First-principles data

| Crystal | Symmetry | Theory | Cell volume per atom [Å³/atom] | lab value |
|---|---|---|---|---|
| La4Rh2Au | No. 122 | r2SCAN+rVV10 | 27 | - |
| YGa3Te6 | No. 163 | r2SCAN+rVV10 | 40 | - |
| ScGaO3 | No. 12 | r2SCAN+rVV10 | 12 | - |
| MnGa2O4 | No. 227 | r2SCAN+U | 11 | - |
| FePt | No. 141 | r2SCAN meta-GGA | 14 | FePt (P4/mmm): volume 13.70 Å³/atom (diffraction) |
| Cu2HgGeTe2S2 | No. 42 | r2SCAN meta-GGA | 24 | - |
| Mn4NiBi4 | No. 2 | r2SCAN meta-GGA | 22 | - |
| NaCoSi | No. 129 | r2SCAN meta-GGA | 17 | - |
| CsBi6Hf15N12 | P-31m | DFT (PBEsol) | 18 | - |
| TiW8 | No. 139 | r2SCAN meta-GGA | 16 | - |
| Ca7YCu6O12Cl4 | No. 38 | r2SCAN+rVV10 | 13 | - |
| Ba4SbI5 | No. 71 | HSEsol | 47 | - |
| NiTi3S6 | R3m | DFT (PBEsol) | 17 | NiTi3S6 (R-3): volume 16.95 Å³/atom (diffraction) |
| Zn2Ti3O8 | P63mc | HSE06 hybrid DFT | 11 | - |
| Cs2Li2CuGaSe4 | No. 21 | r2SCAN meta-GGA | 26 | - |
| GaAsO4 | No. 62 | HSE06 hybrid DFT | 11 | GaAsO4 (P3121): volume 13.61 Å³/atom (173 K, diffraction) |